Simulation summary

compound & symmetry & method & volume [Å³/atom] & measured \\
\hline
TlBaSnTaO₆ & F-43m, #216 & HSE06 & 13.6 & - \\
Mg8MoCd8Sn15As31Se & P1 & r2SCAN+rVV10 & 27.6 & - \\
BiCuO₂ & P2₁/m, #11 & r2SCAN+U & 17.1 & - \\
Cu₃Bi₂S₂ & I2₁3, #199 & r2SCAN+rVV10 & 19.6 & - \\
Hf₂SiAs₃ & P-4m2, #115 & r2SCAN & 18.1 & - \\
Ge₁₅P₈Te₃Se & Pm-3n, #223 & r2SCAN+rVV10 & 20.2 & - \\
TmWN₃ & C2/c, #15 & r2SCAN & 14.9 & - \\
BaBeTe2 & I4/mcm & r2SCAN+rVV10 & 29.2 & - \\
NiAlBO₄ & Pnma, #62 & r2SCAN+U & 8.6 & - \\
GdAl₂₃TiSi₅O₄₈ & Pm, #6 & r2SCAN & 9.7 & - \\
YSi2 & P42/mmc & r2SCAN & 19.1 & YSi2 (P6/mmm): volume 17.71 Å³/atom (diffraction) \\
Si₃N₄ & C2/m, #12 & r2SCAN & 11.0 & Si3N4 (P63/m): volume 10.39 Å³/atom (150 K, diffraction) \\
K₃SrCaY₃Mn₄O₁₆ & Cm, #8 & r2SCAN & 12.4 & - \\
rock-salt ThN & Fm-3m & PBEsol & 16.8 & volume 17.01 Å³/atom (diffraction) \\
SnGeO₂F₄ & P-1, #2 & r2SCAN+rVV10 & 11.8 & - \\
La₁₂Cu₁₁CoO₃₆ & P-1, #2 & HSE06 & 11.5 & - \\